First-principles data

We ran GAM on D019 Fe3Ga (P63/mmc, hexagonal) ((0001) biaxial strain, ε∥ = +3%, ε⊥ = 0) and found that its mean density of states in a window of roughly ±0.2 eV centred on EF is 1.022 states/eV per atom, its spin polarization around the Fermi energy is -68.72 %, its largest on-site spin moment is 2.793 μB, its strain-induced change in total energy is 16.95 meV/atom and its mean in-plane stress (negative in compression) is 7.519 GPa. Experiment gives unstrained Fe3Ga (Fm-3m) an ordered moment of 2.18 μB (for Fe, 298 K, site D).

We ran rev-vdW-DF2 on S (C2/c) and found that its atomic volume is 24.4 Å^3/atom. When S (C2/c) is measured, the volume is 25.31 Å³/atom (163 K, diffraction).

We ran MACE-MPA-0 (machine-learned potential) on Mn2AgSnSe4 (I-42m, tetragonal) and found that its lowest zone-center optical phonon frequency (negative if imaginary) is 40.86 1/cm.

When LaYRh2In4 (C2/m, monoclinic) is calculated with HSE06, the mean density of states in a window of roughly ±0.4 eV centred on EF is 0.386 states/eV per atom.

When C6H8N2O2 (P21/c, monoclinic) (at 0.5 GPa) is calculated with HSE06+D3, the calculated min. direct gap is 3.320 eV.

When Ti3Te (Pm-3n, cubic) is calculated with HSE06, the lowest zone-center optical phonon frequency (negative if imaginary) is 101.6 1/cm.

We ran GGA-PBEsol on Ba2MnO3 (P-3m1, trigonal) (at 4 GPa) and found that its atomic volume is 16.3 Å^3/atom. In the lab, Ba2MnO3 (Cc) at ambient pressure shows a volume of 17.88 Å³/atom (diffraction).

We ran LDA on Pt5SSe4Te5 (P3m1) and found that its mean density of states in a window of roughly ±0.4 eV centred on EF is 0.376 states/eV per atom.